First-principles data

formula & symmetry & case & functional & remark & result & experiment \\
\hline
pristine Ru(0001) surface & - & reaction Cl* + SiH3* → SiH3Cl (ligand's removal by a reducing agent's fragment; following SiH3Cl → SiH3* + Cl*; the grafted Si is bonded to three Ru of the surface), A = 1.01 nm² per surface cell & r2SCAN+rVV10 & other bonds change too & zero-point correction to the activation barrier (from the start of the path) -0.01 eV; zero-point correction to the reaction energy (to the separated products) 0.04 eV & - \\
an isolated pair of neutral Nb and Hf atoms & - & lowest electronic state found, spin-unrestricted & scalar-relativistic r2SCAN & - & net number of unpaired spins (0.8 Å apart) 1; net number of unpaired spins (0.9 Å apart) 1; net number of unpaired spins (1 Å apart) 1; net number of unpaired spins (1.1 Å apart) 1; net number of unpaired spins (1.2 Å apart) 1; net number of unpaired spins (1.3 Å apart) 1 & - \\
the gas-phase dissociative electron attachment e⁻ + SF5Cl → SF4Cl + F⁻ & - & - & r2SCAN-D4//ωB97X-D3(BJ) & not checked against measurements & thermochemical threshold energy at 0 K 0.46 eV & - \\
amorphous mixed oxide of indium, gallium and zinc in the atomic proportions 3:1:1 & - & H atom (neighbours Zn at 1.63 Å (which has 3 O), Zn at 1.75 Å (3 O); nearest O at 2.43 and 2.50 Å) at interstitial H (charge -1; as H on metal; nearest metals Zn at 1.6 Å, Zn at 1.7 Å, In at 2.6 Å, In at 2.7 Å and In at 3.5 Å) & LAK on r2SCAN geometries & such values missed their lab check, which had only other elements; a learned potential made the glass; usually not the lowest form at this charge; includes a lasting rearrangement of the glass & quadrupole coupling C_Q of ²H 0.049 MHz; field-gradient asymmetry η 0.83 & - \\
the gas-phase reaction Mo(NtBu)2(NMe2)2 + HF → Mo(NtBu)2F(NMe2) + HNMe2 & - & - & transition-state theory on r2SCAN-D4//PBE0-D3(BJ) & not checked against measurements; the reactants first form a complex; the barrier from the reactants' complex may be much higher & log10 of the rate per molecule in s⁻¹ under 100 Pa of the co-reactant (200 °C) 6.2; log10 of the rate per molecule in s⁻¹ under 100 Pa of the co-reactant (300 °C) 5.5; log10 of the rate per molecule in s⁻¹ under 100 Pa of the co-reactant (400 °C) 5.1 & - \\
gas-phase ion-pair formation e⁻ + Mo(iPrCp)2H2 → Mo(iPrCp)H2⁺ (rearranged) + iPrCp⁻ + e⁻ & - & - & r2SCAN-D4//ωB97X-D3(BJ) & not checked against measurements & thermochemical threshold energy at 0 K 9.53 eV & - \\
pristine W(110) & - & reaction [C4H11O3P]* + Mo(CO)6 → [C4H11O3P]Mo(CO)5* + CO at a full inhibitor layer of butylphosphonic acid (bound by BuPO3H2 → PC4H10O3* + ½ H2; 5.4 per nm²), A = 1.48 nm² per cell & rev-vdW-DF2//r2SCAN+rVV10 & not checked against measurements; from a constrained structure, not a true saddle & transition-state energy (relative to the separated reactants) 5.23 eV; activation barrier (from the adsorbed state) 5.66 eV & - \\
gaseous CH2SH & - & name: sulfanylmethyl radical & binary-encounter-Bethe (BEB) theory on Hartree-Fock orbitals with an ωB97M-V threshold & not checked against measurements & electron-impact ionization rate coefficient (Maxwellian electrons, kT = 2 eV) 4.1e-16 m³/s; electron-impact ionization rate coefficient (Maxwellian electrons, kT = 3 eV) 2.3e-15 m³/s; electron-impact ionization rate coefficient (Maxwellian electrons, kT = 5 eV) 1.2e-14 m³/s; electron-impact ionization rate coefficient (Maxwellian electrons, kT = 10 eV) 5.3e-14 m³/s & - \\
the gas-phase dissociative electron attachment e⁻ + TiF4 → TiF3 + F⁻ & - & - & ωB97M-V//ωB97X-D3(BJ) & not checked against measurements & thermochemical threshold energy at 0 K 2.24 eV & - \\
silicon vacancy on the silicon-terminated (021) face of C49-type ZrSi₂ & - & lowest-energy surface reconstruction found within the (1×1) cell & DFT (PBEsol) & the same calculation in r2SCAN missed its lab check on pure metals' adatoms; a lower path may exist; uses lower magnetic states in which it wasn't relaxed & migration barrier (across [100]) 2.06 eV; activation energy of diffusion, formation plus migration (across [100], stoichiometric crystal at 300 °C) 2.93 eV & - \\
dehydrated a-SiO₂ (1.4 free OH nm⁻², strained and exposed Si) & - & reaction [C6H6N]* + Ru(tmm)(CO)3 → [C6H6N]Ru(tmm)(CO)2* + CO (Ru(tmm)(CO)3 = tricarbonyl(trimethylenemethane)ruthenium) at a full inhibitor layer of aniline (bound by aniline → C6H6N* + H*; 1.4 per nm²), A = 1.45 nm² per cell & HSE06-D3(BJ)//r2SCAN+rVV10 & not checked against measurements; one patch of a glass that a learned potential made; the slab has a lower form & reaction energy (from the separated reactants to the adsorbed products) 0.69 eV; reaction energy (from the separated reactants to the separated products) 0.91 eV & - \\
the reaction Zn(C2H5)2* + MoOF4* → Zn(C2H5)2F* + MoOF3* on Mo(110) & - & - & harmonic transition-state theory on RPBE//rev-vdW-DF2 & a bond is so stretched that an adsorbate may be little more than its pieces; the barrier may be too low, as DFT didn't follow the whole path & log10 of the backward rate constant in s⁻¹ (300 °C, per site at unit coverages) 3.4 & - \\
NbSi2 & P6222 & interstitial Nb & r2SCAN meta-GGA & - & relaxation volume (243-site supercell) 23.5 Å³; distance from the defect atom to the nearest Si atom 2.40 Å; Bader charge of the Nb defect atom 0.51 e & - \\
gas-phase dissociative ionization e⁻ + AcOnBu → CH3CH2CH2CHOC(O)CH3 + H⁺ + 2 e⁻ & - & parent molecule: butyl acetate & ωB97M-V//ωB97X-D3(BJ) & - & thermochemical threshold energy at 0 K 17.58 eV & - \\
tetragonal (P42/nmc) HfO2 with La on 6.25% of the cation sites and compensating vacancies on 1.56% of the O sites & - & clamped to the polar phase's (111) plane at -2% biaxial strain, in its own lowest orientation, one quasi-random Hf30La2O63 cell & r2SCAN+rVV10 & not checked against measurements; the tetragonal cell is distorted, and is tetragonal only on average & theoretical band gap (counting any defect levels) 4.6 eV & - \\
CoSi₂ (cobalt disilicide) & - & open [112̄] step on the (111) surface, fluorite structure, unreconstructed, terrace ending in a whole Si-Co-Si layer, one layer high, from the vicinal (153) surface with terraces 5.6 Å wide, second lowest-energy edge termination in PBEsol at midway chemical potentials, whose least coordinated atom is Si with 5 neighbours, stoichiometric, mean over the Si atoms with 7 neighbours within 2.76 Å & DFT (PBEsol) & - & outward displacement from the bulk site (normal to the vicinal surface) -0.05 Å; mean change in its bond lengths from the bulk -1.1 % & - \\
P42/nmc-phase ZrO₂ whose cation sites are 3.12% Ca and whose O sites are 1.56% vacant, the vacancies compensating the dopant & - & in-plane lattice fixed to the polar phase's (111) plane at 0% biaxial strain, most stable orientation of this phase, one Zr₃₁CaO₆₃ special quasirandom structure & DFT-LDA & not checked against measurements & mean optical permittivity 5.51 & - \\
gas-phase dissociative electron attachment e⁻ + TiEtCl → TiEt⁻ + Cl & - & - & r2SCAN-D4//ωB97X-D3(BJ) & not checked against measurements & thermochemical threshold energy at 0 K 4.53 eV & - \\
Si(100) (2×1) reconstructed surface with every dimer atom capped by one H & - & reaction Si-H* + MoOF4 → Si-F* + MoHOF3, 1.18 nm² surface unit cell, gas-phase pressure of 10 Pa & transition-state theory on rev-vdW-DF2//r2SCAN+rVV10 & this method missed its lab check on sticking probabilities & log10 of the reverse rate constant in s⁻¹ (250 °C) 6.8; log10 of the reaction probability per collision (250 °C) -8.5 & - \\
gas-phase reaction Sr(OH)2 → Sr(OH) + OH & - & - & a collision-limit estimate on PBE0-D3(BJ) & not checked against measurements & log10 of an upper bound on the high-pressure rate constant in s⁻¹ (200 °C) -29.0; log10 of an upper bound on the high-pressure rate constant in s⁻¹ (300 °C) -21.0; log10 of an upper bound on the high-pressure rate constant in s⁻¹ (400 °C) -15.4 & - \\
low-density amorphous InGaZnO₄ (4.75 g/cm³) & - & O atom (of those within 4 Å) whose 1s level changes most at an O vacancy holding one H (charge +1) & r2SCAN ΔSCF & not checked against measurements; a learned potential made the glass; without the cell's charged background, about 0.2 eV higher per unit of positive charge; some sites include a lasting rearrangement of the glass & core-level O 1s binding-energy shift (relative to its element's mean in the defect-free film, mean over 23 sites) 0.28 eV; core-level O 1s binding-energy shift (relative to its element's mean in the defect-free film, lowest of 23 sites) -0.29 eV; core-level O 1s binding-energy shift (relative to its element's mean in the defect-free film, highest of 23 sites) 0.83 eV; core-level O 1s binding-energy shift (relative to its element's mean in the defect-free film, mean over the 3 sites where it's bonded to 2 In and 1 Ga) 0.33 eV; core-level O 1s binding-energy shift (relative to its element's mean in the defect-free film, mean over the 3 sites where it's bonded to 2 In, 1 Ga and 1 Zn) 0.64 eV; core-level O 1s binding-energy shift (relative to its element's mean in the defect-free film, mean over the 3 sites where it's bonded to 2 In and 1 Zn) 0.14 eV & - \\
PdF3 & R-3c & - & RPBE//rev-vdW-DF2 & open d shells are described poorly without a U; only collinear orders in a small cell were searched & net magnetic moment per formula unit 0.82 μB; largest atomic moment 0.57 μB & PdF3 (R-3): ordered moment = 1.75 μB (powder, for Pd, neutron diffraction) \\
reaction Ni(Cp)* → Ni* + (Cp)* on Al/Ni-terminated NiAl(110) precovered with 2.1 I per nm² & - & in-plane cell area 0.94 nm² & harmonic transition-state theory on rev-vdW-DF2 & this method missed its lab check on clean surfaces' barriers; only an estimate, as no saddle converged & log10 of the forward rate constant in s⁻¹ (200 °C) -4.1; log10 of the forward rate constant in s⁻¹ (300 °C) -1.1; log10 of the forward rate constant in s⁻¹ (400 °C) 0.9; log10 of the backward rate constant in s⁻¹ (300 °C, per site at unit coverages) 8.1 & - \\
gas-phase dissociative ionization e⁻ + ZnEt(NEt2) → ZnEt + NEt2⁺ (rearranged) + 2 e⁻ & - & - & ωB97M-V//ωB97X-D3(BJ) & not checked against measurements & thermochemical threshold energy at 0 K 8.10 eV & - \\
gas-phase dissociation GaHMe2⁻ → GaHMe⁻ + CH3 & - & - & ωB97M-V//ωB97X-D3(BJ) & not checked against measurements; the ion is at best metastable & dissociation energy at 0 K 2.10 eV & - \\
monoclinic hafnium oxide & - & substitutional Co on the Hf site & HSE06 hybrid DFT & this method missed its lab check on levels & zero phonon line (electron capture at charge -1) 3.53 eV; relaxation energy (electron capture at charge -1) 0.97 eV; mean phonon energy (electron capture at charge -1) 74 meV; lower bound on the Huang Rhys factor (electron capture at charge -1) 13.1; classical barrier to nonradiative capture (electron capture at charge -1) 1.68 eV; emission peak if radiative (electron capture at charge -1) 2.56 eV & - \\
Ge(001)-(2×1) with all other surface sites capped by H & - & reaction Si2H6(g) → Si2H5* + H* (dissociative adsorption) at the two atoms of one dimer (bare Ge and bare Ge), A = 2.56 nm² per surface cell & transition-state theory on r2SCAN+rVV10 & this method missed its lab check on barriers & log10 of the rate of crossing the barrier in s⁻¹ (from the gas at 1 Torr, per free site, 300 °C) 1.4; log10 of the rate of crossing the barrier in s⁻¹ (from the gas at 1 Torr, per free site, 400 °C) 1.5; log10 of the rate of crossing the barrier in s⁻¹ (from the gas at 1 Torr, per free site, 500 °C) 1.5; log10 of the rate constant of crossing the barrier in s⁻¹ (from the adsorbed state, 300 °C) 8.2; log10 of the rate constant of crossing the barrier in s⁻¹ (from the adsorbed state, 400 °C) 8.8; log10 of the rate constant of crossing the barrier in s⁻¹ (from the adsorbed state, 500 °C) 9.2 & - \\
Sc-doped rocksalt AlN with 41.7% of the cation sites substituted & - & zero pressure, one Al₂₈Sc₂₀N₄₈ SQS & HSE06 on r2SCAN+rVV10 geometries & not checked against measurements & highest filled level relative to the wurtzite phase's (aligned at the anions) 1.22 eV; lowest empty level relative to the wurtzite phase's (aligned at the anions) -1.12 eV & - \\
one iron atom on a suspended hexagonal BN single layer with one nitrogen monovacancy & - & adsorption site on approach from below & r2SCAN+rVV10 & this method missed its lab check & height above the sheet's mid-plane -1.39 Å & - \\
OH adsorbed on a bare Si₀.₅Ge₀.₅(100) slab, p(2×2), dimers buckled & - & 0.82 intact molecules per nm² & r2SCAN+rVV10 & this method missed its lab check; one random arrangement of the alloy & adsorption energy (negative if bound) -4.38 eV & - \\
amorphous mixed oxide of indium, gallium and zinc in the atomic proportions 1:4:1 & - & Ga atom (neighbours O at 1.87, 1.89 and 1.90 Å; nearest metal Ga at 3.06 Å; 1.75 Å from the defect) with the most spin in its sphere at an O vacancy (charge +1; the missing O was bonded to 1 In and 2 Ga; nearest metals Ga at 1.8 Å, Ga at 2.0 Å, In at 3.1 Å, Ga at 3.2 Å and Zn at 3.3 Å) & LAK on r2SCAN geometries & not checked against measurements; a learned potential made the glass; the isotropic part lacks core polarization; this form is never the stable one in HSE06 & isotropic ⁶⁹Ga hyperfine coupling 2833 MHz; principal ⁶⁹Ga hyperfine value (smallest in size) 2759 MHz; principal ⁶⁹Ga hyperfine value (middle in size) 2760 MHz; principal ⁶⁹Ga hyperfine value (largest in size) 2981 MHz & - \\
Al/Ir-terminated IrAl(110) with H in a subsurface interstitial position & - & H adlayer at 9.8 at./nm² (5 at./cell), most weakly held atom buried at its energetically preferred site 2.15–4.3 Å down, rest of the layer still on the surface & rev-vdW-DF2 & - & largest displacement of a host atom (in the cell, from all its H atoms together) 0.15 Å; strain energy of the host lattice (in the cell, from all its H atoms together) 0.49 eV & - \\